First-principles data

We ran DFT (PBEsol) on KNaCu$_{2}$Se$_{2}$ (P$\bar{3}$m1, #164) (under biaxial strain of -2% in the (0001) plane) and found that its V/N is 21.0 Å³/atom. We ran r2SCAN meta-GGA on ZrV$_{5}$Sn$_{2}$ (P$\bar{4}$m2, #115) and found that its V/N is 16.3 Å³/atom. We ran HSE06 hybrid DFT on Ag$_{2}$Ga$_{2}$GeO$_{6}$ (C2/m, #12) and found that its V/N is 12.7 Å³/atom. When ScSb$_{2}$Se$_{2}$S$_{2}$Br (C2/m, #12) (-2% uniaxial strain parallel to [010]) is calculated with SevenNet-0+D3(BJ) (machine-learned potential), the V/N is 23.6 Å³/atom. When PbGeSTe (Cm, #8) is calculated with vdW-DF3-opt2, the V/N is 27.0 Å³/atom. We ran PET-OMAD-S (machine-learned potential) on VMo$_{2}$B$_{2}$ (P4/mbm, #127) and found that its V/N is 10.6 Å³/atom. We ran r2SCAN meta-GGA on CsRb$_{2}$Au$_{3}$P$_{2}$ (R$\bar{3}$m, #166) and found that its V/N is 30.1 Å³/atom. When TaNbPt$_{2}$ (C2/m, #12) (under biaxial strain of +2.4% in the (001) plane) is calculated with vdW-DF2, the V/N is 18.2 Å³/atom. We ran optPBE-vdW on MgCdSeTe (I2$_{1}$2$_{1}$2$_{1}$, #24) and found that its V/N is 31.8 Å³/atom. We ran DFT (PBEsol) on Ag$_{2}$CdSiSeTe$_{3}$ (Cm, #8) (under biaxial strain of -3.6% in the (100) plane) and found that its V/N is 27.8 Å³/atom. When Hf3Pt2SSe9 (P3m1) is calculated with rVV10, the V/N is 24.2 Å³/atom. We ran vdW-DF-C09 on NaCl-type CdS (+1.5% uniaxial strain parallel to [001]) and found that its V/N is 20.1 Å³/atom. Experiment gives unstrained CdS (F-43m) a volume of 24.81 Å³/atom (diffraction). We ran optB86b-vdW on MnP-type NiSi (Pnma) and found that its V/N is 12.1 Å³/atom. When it is measured, the volume is 12.15 Å³/atom (diffraction). When Mg3MnO4 (Pm-3m) is calculated with r2SCAN+rVV10, the V/N is 9.7 Å³/atom. We ran MS0 on chalcopyrite CuInSe2 (I-42d) and found that its V/N is 24.5 Å³/atom. Experimentally, it has a volume of 24.30 Å³/atom (293 K, diffraction). We ran DFT-LDA on YVS$_{4}$ (I4$_{1}$/amd, #141) and found that its V/N is 22.5 Å³/atom. When NaBr (P4$_{2}$/mnm, #136) is calculated with HSE06 hybrid DFT, the V/N is 37.2 Å³/atom. As measured, NaBr (Fm-3m) has a volume of 26.65 Å³/atom (305 K, diffraction). We ran PET-MAD-S 1.6 (machine-learned potential) on brownmillerite Ba$_{2}$In$_{2}$O$_{5}$ (+2.4% uniaxial strain parallel to [100]) and found that its V/N is 17.1 Å³/atom. In the lab, unstrained Ba2In2O5 (Ima2) shows a volume of 16.97 Å³/atom (diffraction). When AgCuGa2O4 (P-6m2) (at 1.5 GPa) is calculated with DFT (PBEsol), the V/N is 11.3 Å³/atom. When NbGaF6 (P312) (+1.6% biaxial strain in the (0001) plane) is calculated with r2SCAN meta-GGA (remark: doubtful: it relaxed to a cell whose proportions differ from the given one's by over 8%), the V/N is 18.0 Å³/atom. When NbW$_{4}$Mo (C2/m, #12) (+3% uniaxial strain parallel to [010]) is calculated with WC, the V/N is 16.2 Å³/atom. We ran r2SCAN meta-GGA on LaO$_{2}$ (C2/m, #12) and found that its V/N is 15.5 Å³/atom. We ran PET-OMat-S (machine-learned potential) on TiNb$_{3}$Ru (R3m, #160) and found that its V/N is 17.0 Å³/atom. We ran BEEF-vdW on InGa$_{2}$AsSb$_{2}$ (P3m1, #156) and found that its V/N is 30.8 Å³/atom.